DFT results

- V2CoIrSi2 (space group P-4m2), +2% uniaxial strain along [110]: LDA (remark: doubtful: the gap is so narrow that the bands may be crossed or inverted) computed smallest direct gap 0.224 eV
- InIrF6 (space group R-3, #148): mBEEF computed smallest direct gap 2.173 eV
- 3R-CuAlO2, ε_[0001] = +1%, uniaxial: HSE06 computed smallest direct gap 4.020 eV, energy relative to the unstrained cell 1.542 meV/atom, uniaxial stress, positive in tension 5.433 GPa
- Cd2AlIn3O8 (space group R-3m, #166): r2SCAN computed smallest direct gap 1.739 eV
- Pb3Be2S5 (space group I4/mmm, #139): vdW-DF2 computed smallest direct gap 0.914 eV
- BaLiBi (space group P6_3/mmc, #194), +3.6% [0001]/[1-100] shear strain: QSGW computed smallest direct gap 1.167 eV
- AlBN2 (space group P-4m2, #115): GW (G₀W₀@PBE) computed smallest direct gap 4.582 eV
- Li2TaBiO6 (space group R3, #146), +3% [0001]/[11-20] shear strain: mTASK computed smallest direct gap 2.592 eV
- SrHOCl (space group P63mc): sX-LDA computed smallest direct gap 6.002 eV
- Sr3In2O6 (space group I4/mmm): r2SCAN+rVV10 computed smallest direct gap 2.230 eV
- Ag2ZnSiSSe3 (space group Cm, #8), (001) biaxial strain, ε_∥ = +2.4%, ε_⊥ = 0: GW (G₀W₀@r2SCAN) computed smallest direct gap 1.774 eV
- CsKCdPb (space group Ama2, #40): B1WC computed smallest direct gap 1.125 eV
- H2CdF4 (space group C2/m, #12): HSE06 computed smallest direct gap 6.775 eV, hole mass (harmonic mean over directions) 2.408 m_e
- Rb2LiAuH6 (space group I4/mmm), -0.5% uniaxial strain along [100]: RS-DDH computed smallest direct gap 4.705 eV
- SnC2O4 (space group C2/c, #15), biaxial ε_∥ = -1.5%, (001) plane: HSE06 computed smallest direct gap 3.725 eV
- CaIn2O4 (space group I4/mmm, #139): rev-vdW-DF2 computed smallest direct gap 0.820 eV; vs expt.: CaIn2O4 (orthorhombic, Pnma): band gap = 3.88 eV (powder, diffuse reflectance)
- CsICl6 (space group R-3), -1.5% biaxial strain in the (0001) plane: DD-RSH-CAM computed smallest direct gap 4.491 eV, median energy of the optical transitions 6.884 eV
- Cs2HfBr5I (space group I4mm, #107), (110) biaxial strain, ε_∥ = +2%, ε_⊥ = 0: vdW-DF-C09 computed smallest direct gap 2.780 eV
- Li2PbO3 (space group Cmc2_1, #36), with the lattice vectors of Li2GeO3: HSE06@PBE computed smallest direct gap 2.368 eV
- LiAlSe2 (space group I-42d, #122), ε_[100] = -1.6%, uniaxial: DD-RSH-CAM computed smallest direct gap 4.593 eV; vs expt.: unstrained LiAlSe2 (Pna21): band gap = 3.6 eV (powder, optical band gap)
- Tl5Br4I (space group C2/m, #12), biaxial ε_∥ = +3%, (001) plane: HSE06 computed smallest direct gap 2.903 eV
- InN (space group P4_2/mnm, #136): HSE06 computed smallest direct gap 0.821 eV; vs expt.: InN (P63mc): band gap = 0.7 eV (approximate)
- C7H8S (space group P21), +3.6% biaxial strain in the (010) plane: r2SCAN+D3(BJ) computed smallest direct gap 3.791 eV
- CaBi2HfO6 (space group R3, #146): PBEsol computed smallest direct gap 3.208 eV